{"formula": "BaSiN₂", "sg": "Cmce", "xc": "PBE", "a [Å]": 5.657, "b [Å]": 11.59, "length of lattice vector c [Å]": 7.652, "density [g cm⁻³]": 5.120, "mean nearest-neighbour (NN) spacing [Å]": 2.019, "minimum interatomic distance [Å]": 1.732, "expt.": "a = 5.605, b = 11.361, c = 7.585 Å (150 K, X-ray diffraction, on the paper's own axes)"}
{"formula": "orthorhombic germanium monosulfide", "xc": "rVV10", "a [Å]": 10.78, "b [Å]": 3.723, "length of lattice vector c [Å]": 4.416, "density [g cm⁻³]": 3.923, "mean nearest-neighbour (NN) spacing [Å]": 2.487, "mean interlayer distance [Å]": 5.390, "expt.": "a = 10.44, b = 3.65, c = 4.3 Å (diffraction, on the paper's own axes), density = 4.24 g/cm³ (orthorhombic, single crystal, calculated from X-ray cell)"}
{"formula": "In₂AlGaO₆", "sg": "R3", "xc": "MACE-MPA-0+D3(BJ) (machine-learned potential)", "bulk modulus B [GPa]": 154}
{"formula": "MoSn₂ (0001)", "sg": "P6₂22", "case": "9.8-Å-thick slab", "xc": "LDA", "mean nearest-neighbour (NN) spacing [Å]": 2.739, "slab thickness between the outermost nuclei [Å]": 7.599, "minimum interatomic distance [Å]": 2.656}
{"formula": "Si2GeN4", "sg": "P1", "case": "neutral N vacancy (site 9 of 16), 28-atom cell", "xc": "PBEsol", "remark": "doubtful", "net μ_spin per cell [μB]": 0.498, "maximum site-projected spin moment [μB]": 0.044}
{"formula": "In₂GaAl₂Sb₅ (11-20)", "sg": "R3m", "case": "6.8-Å-thick slab", "xc": "PBE", "calculated energy band gap [eV]": 0.20}
{"formula": "Ti₃Pd₅", "sg": "P4/mmm", "case": "magnesium-on-titanium substitution (next to 10 Pd and 4 Ti), 1-in-12 replacement", "xc": "AM05", "remark": "doubtful: it includes the strain energy of another functional's geometry", "substitutional energy [eV]": 0.78}
{"formula": "MoSeTe", "sg": "P-6m2", "case": "chlorine-on-selenium substitution, 1-in-8 replacement", "xc": "LDA", "remark": "doubtful: it includes the strain energy of another functional's geometry", "substitutional energy [eV]": 0.40}
{"formula": "bismuth bromide", "sg": "C2/m", "case": "tin-on-bismuth substitution, 1-in-8 replacement", "xc": "HSE06@PBE", "calculated largest gap near EF [eV]": 1.584, "calculated HOMO-LUMO gap [eV]": 0.753, "net μ_spin per cell [μB]": 1, "maximum site-projected spin moment [μB]": 0.213}
{"formula": "HfZrS₂Se₂", "sg": "Pm", "case": "neutral hafnium self-interstitial, 24-atom host supercell, chemical potentials taken from the elemental phases", "xc": "PBE", "remark": "doubtful: it includes the strain energy of another functional's geometry", "ΔEf [eV]": -1.13}
{"formula": "TaW₂ (001)", "sg": "Fmmm", "case": "6.7-Å-thick slab", "xc": "LDA", "remark": "doubtful: it includes the strain energy of another functional's geometry", "surface energy σ [J/m2]": 3.77}
{"formula": "AlCu", "case": "(110) film, about 14 Å thick, with In for the outermost Al", "xc": "PBEsol", "vacuum work function [eV]": 4.08}
{"formula": "chalcopyrite silver gallium sulfide (110)", "case": "4.1-Å-thick slab", "xc": "r2SCAN", "calculated energy band gap [eV]": 2.91, "expt.": "bulk AgGaS2 (I-42d): band gap = 2.7 eV"}
{"formula": "gamma-yttrium disilicate (010)", "case": "10.8-Å-thick slab", "xc": "PBE", "remark": "doubtful: it includes the strain energy of another functional's geometry", "surface energy σ [J/m2]": 0.95}
{"formula": "CrTiHfN₃", "sg": "I4mm", "xc": "MACE-MPA-0 (machine-learned potential)", "V/N [A^3/atom]": 10.2}
{"formula": "As₃SbSe₃Te₃", "case": "2D form", "xc": "PBEsol", "remark": "doubtful", "electron affinity [eV]": 4.76}
{"formula": "ordered Mg₀.₅Zn₀.₅O (010)", "sg": "Cm", "case": "4.9-Å-thick slab", "xc": "HSE06@PBE", "electron affinity [eV]": 3.15}
{"formula": "NaNbSeS", "sg": "P-6m2", "xc": "PET-MAD-S 1.6 (machine-learned potential)", "ΔEf [eV atom⁻¹]": -1.32}
{"formula": "InGa₂AlSb₃As", "sg": "Cm", "xc": "PBE+D3", "density of states within about 0.4 eV of the Fermi energy [states/eV per atom]": 0.048}
{"formula": "calcium oxide (001)", "case": "14.3-Å-thick slab", "xc": "PBE+D3(BJ)", "surface energy σ [J/m2]": 1.12, "expt.": "CaO (Fm-3m): mean surface energy = 1.3 J/m²"}
{"formula": "ferroelectric LiNbO3", "sg": "R3c", "case": "(11-20) surface, 10.3 Å film", "xc": "PBEsol", "IP [eV]": 6.99}
{"formula": "Fe2CoPd", "sg": "P4/mmm", "case": "(110) surface, 7.6 Å film", "xc": "PBE", "remark": "doubtful: it includes the strain energy of another functional's geometry", "surface energy σ [J/m2]": 2.22}
{"formula": "Th2S3-type titanium(III) oxide (001)", "case": "8.2-Å-thick slab", "xc": "PBE", "surface energy σ [J/m2]": 1.69}
{"formula": "V₂MnCo", "sg": "P4/mmm", "xc": "MACE-MPA-0 (machine-learned potential)", "ΔEf [eV atom⁻¹]": -0.21}
{"formula": "gold(I) sulfide", "sg": "Pn-3m", "case": "neutral antisite gold on the sulfur sublattice, 24-atom simulation cell", "xc": "PBEsol+D3", "remark": "doubtful: the k-mesh, or the interpolation on it, may be too coarse", "net μ_spin per cell [μB]": 1, "maximum site-projected spin moment [μB]": 0.206}
{"formula": "ordered W₀.₅Mo₀.₅Si (10-10)", "sg": "P-3m1", "case": "10.7-Å-thick slab", "xc": "PW91", "remark": "doubtful: it includes the strain energy of another functional's geometry", "surface energy σ [J/m2]": 2.07}
{"formula": "In₃AsSb₂ (10-10)", "sg": "P-3m1", "case": "7.1-Å-thick slab", "xc": "PBEsol", "surface energy σ [J/m2]": 0.52}
{"formula": "zinc-blende tantalum carbide (110)", "case": "5.1-Å-thick slab", "xc": "SevenNet-l3i5 (machine-learned potential)", "surface energy σ [J/m2]": 1.88, "expt.": "TaC (phase not stated): mean surface energy = 1.29 J/m² (1373 K)"}
{"formula": "MoCrAlC", "sg": "P6₃mc", "case": "neutral antisite aluminum on the molybdenum sublattice, 32-atom simulation cell", "xc": "PBEsol", "mean outward displacement of first-shell atoms from the defect site [Å]": -0.024, "maximum change in position of a host atom [Å]": 0.077}
{"formula": "α-molybdenum trioxide", "sg": "Pnma", "xc": "PBE", "calculated energy band gap [eV]": 1.66, "expt.": "band gap = 3.0 eV (orthorhombic layered)"}
{"formula": "ordered Ge₀.₈Si₀.₂ (100)", "sg": "C2/m", "case": "film thickness: 17.2 Å, termination: H", "xc": "HSE06@PBE", "IP [eV]": 4.76}
{"formula": "CrPI", "sg": "R3m", "case": "2D form, thickness of 2 layers", "xc": "LDA", "remark": "doubtful", "vacuum work function [eV]": 4.69}